Computed values

Task: estimate the hybrid DFT (HSE06) result for Cu3Au-type VIr3 (uniaxial ε_[001] = +3%, ε_⊥ = 0).
Answer: lowest optical phonon at the zone centre (negative if imaginary) 56.45 cm⁻¹

Q: What does AM05 give for BaCdOPo (space group P63mc)?
A: The electron effective mass is 0.10 m_e.

Q: What does revPBE0 give for SnGeTiO6 (space group P312, trigonal) (remark: without LO-TO splitting)?
A: The highest zone-center phonon is 747 cm-1.

Q: What does HSE03+SOC give for Ta9Sn2Pb (space group C2/m, monoclinic) (biaxial ε_∥ = -1.2%, (100) plane)?
A: The density of states within about 0.4 eV of the Fermi level is 0.634 states/eV per atom, the energy relative to the unstrained cell is 3.917 meV/atom and the mean in-plane stress, positive in tension is -2.558 GPa.

Q: What does DFT (LDA) give for PbCd2SeTe2 (space group Cm, monoclinic) (uniaxial ε_[010] = +1.5%, ε_⊥ = 0)?
A: The energy relative to the unstrained cell is 1.175 meV/atom and the uniaxial stress, positive in tension is 0.828 GPa.

Q: What does DFT-PBEsol give for niobium phosphide (space group Cmcm, orthorhombic)?
A: The lowest optical phonon at the zone centre (negative if imaginary) is 121.9 cm⁻¹.

Q: What does DFT (LDA) give for zinc oxide (space group P3m1, trigonal) (biaxial ε_∥ = +1.2%, (0001) plane)?
A: The computed band gap is 0.60 eV.
Measurements on unstrained ZnO (wurtzite, P63mc) find a band gap of 3.37 eV (bulk).

Q: What does PET-MAD-S 1.6 (machine-learned potential) give for Cu2HgSnSeS2Te (space group Cm, monoclinic)?
A: The shear modulus (Hill average) is 19.11 GPa, the Young's modulus (Hill average) is 51.72 GPa, the highest zone-centre vibration of the computed cell is 291.4 cm⁻¹, the energy of mixing from Cu2HgSnSe3Te and Cu2HgSnS3Te in the Cm structure is 6.616 meV/atom, the Poisson's ratio (Hill average) is 0.353 and the longitudinal speed of sound in a polycrystal is 3.704 km/s.

Q: What does HISS give for VMn2 (space group I4/mmm, tetragonal)?
A: The computed band gap is 0.00 eV.

Q: What does DFT (LDA) give for SrPtTeO6 (space group P312, trigonal) (biaxial ε_∥ = -3%, (0001) plane)?
A: The energy relative to the unstrained cell is 22.30 meV/atom and the mean in-plane stress, positive in tension is -8.712 GPa.

Task: estimate the sX-LDA result for WZ indium arsenide (biaxial ε_∥ = -1.5%, (0001) plane).
Answer: computed smallest direct gap 0.159 eV
Experiment gives InAs (wurtzite, P63mc) a band gap of 0.44 eV (nanostructure, 300 K, polarized photocurrent spectroscopy).

Task: estimate the DFT (r2SCAN) result for Al4PAsSb2 (space group Cm, monoclinic).
Answer: electron effective mass 0.16 m_e

Q: What does M11-L give for KLiNb2O6 (space group R3m, rhombohedral)?
A: The electron effective mass is 0.95 m_e.

Task: estimate the MS2 result for Ge4Si3C (space group P3m1, trigonal).
Answer: density of states within about 0.2 eV of the Fermi level 0.057 states/eV per atom

Task: estimate the DFT-PBEsol result for Ca2RhAuN (space group P4/mmm, tetragonal).
Answer: resistivity times mean free path, ρλ (in the basal plane) 35.24 10⁻¹⁶ Ω m², resistivity times mean free path, ρλ (along c) 6.467 10⁻¹⁶ Ω m², Poisson's ratio (Hill average) 0.277, longitudinal speed of sound in a polycrystal 4.631 km/s, transverse speed of sound in a polycrystal 2.571 km/s and elastic Debye temperature 322.8 K

Task: estimate the DFT (LDA) result for GeSi3C4 (space group P-4m2, tetragonal).
Answer: formation energy -0.11 eV/atom

Q: What does PET-MAD-S 1.6 (machine-learned potential) give for Cd2SSe (space group P3m1, trigonal)?
A: The formation energy is -0.79 eV/atom.

Task: estimate the DFT-PBEsol result for MgZn4SeTe4 (space group R3m) (remark: doubtful).
Answer: mean electronic relative permittivity 8.161 and long-wavelength refractive index (mean over directions) 2.857

Q: What does DFT-PBEsol give for Ga3BN2P2 (space group P-4m2) (on the lattice of Al3BN2P2)?
A: The computed smallest direct gap is 0.357 eV.

Q: What does hybrid DFT (HSE06) give for PbIn4P4Se (space group R3m)?
A: The density is 5.164 g/cm³, the mean distance to the nearest neighbour is 2.603 Å, the lattice constant a is 4.216 Å, the lattice constant c is 54.49 Å and the mean distance from the Pb site to its 4 nearest neighbours is 2.909 Å.

Q: What does MN12-SX give for HgZnSe2 (space group Cm, monoclinic) (pressure: 4 GPa)?
A: The computed band gap is 1.01 eV.

Q: What does r2SCAN+SOC give for AgSc2Au (space group Fm-3m, cubic) (at the lattice parameters of MgSc2Au)?
A: The computed band gap is 0.00 eV.

Task: estimate the PBEsol+SOC result for MgIn2ZrN4 (space group I-42m, tetragonal).
Answer: computed smallest direct gap 1.921 eV

Q: What does DFT (r2SCAN) give for FeCo2Ga (space group Fm-3m, cubic)?
A: The density of states within about 0.2 eV of the Fermi level is 0.399 states/eV per atom, the mean Fermi velocity is 4.906 10⁵ m/s, the spin polarisation near the Fermi level is -7.75 % and the largest spin moment on one atom is 2.961 μB.

Q: What does DFT-PBEsol give for argyrodite Li6PO5Cl?
A: The static dielectric constant is 30.4.

Task: estimate the MACE-MPA-0 (machine-learned potential) result for strontium aluminate (space group C2, monoclinic).
Answer: volume 14.3 Å³/atom
Experiment gives SrAl2O4 (P21) a volume of 13.71 Å³/atom (diffraction).

Task: estimate the DFT-PBEsol result for AgErS2 (space group R-3m, rhombohedral) (at the lattice parameters of KErS2).
Answer: mean distance to the nearest neighbour 2.860 Å and mean distance from the Ag site to its 6 nearest neighbours 3.058 Å

Q: What does DFT-PBEsol give for Ga2S2Te (space group I4_1md, tetragonal) (uniaxial ε_[100] = +3%, ε_⊥ = 0)?
A: The static dielectric constant is 9.4.

Task: estimate the PET-MAD-S 1.6 (machine-learned potential) result for Sc2AlN3 (space group I4/mmm) (+1.5% uniaxial strain along [001]).
Answer: lowest optical phonon at the zone centre (negative if imaginary) 112.7 cm⁻¹

Task: estimate the rVV10 result for rhenium sulfide selenide (space group P2/m, monoclinic) (remark: without LO-TO splitting).
Answer: highest zone-center phonon 411 cm-1

Task: estimate the hybrid DFT (HSE06) result for B5P3AsSb (space group R3m).
Answer: computed band gap 0.74 eV

Task: estimate the DFT (LDA) result for Mg2LaHgP3 (space group P6_3/mmc, hexagonal).
Answer: volume 23.3 Å³/atom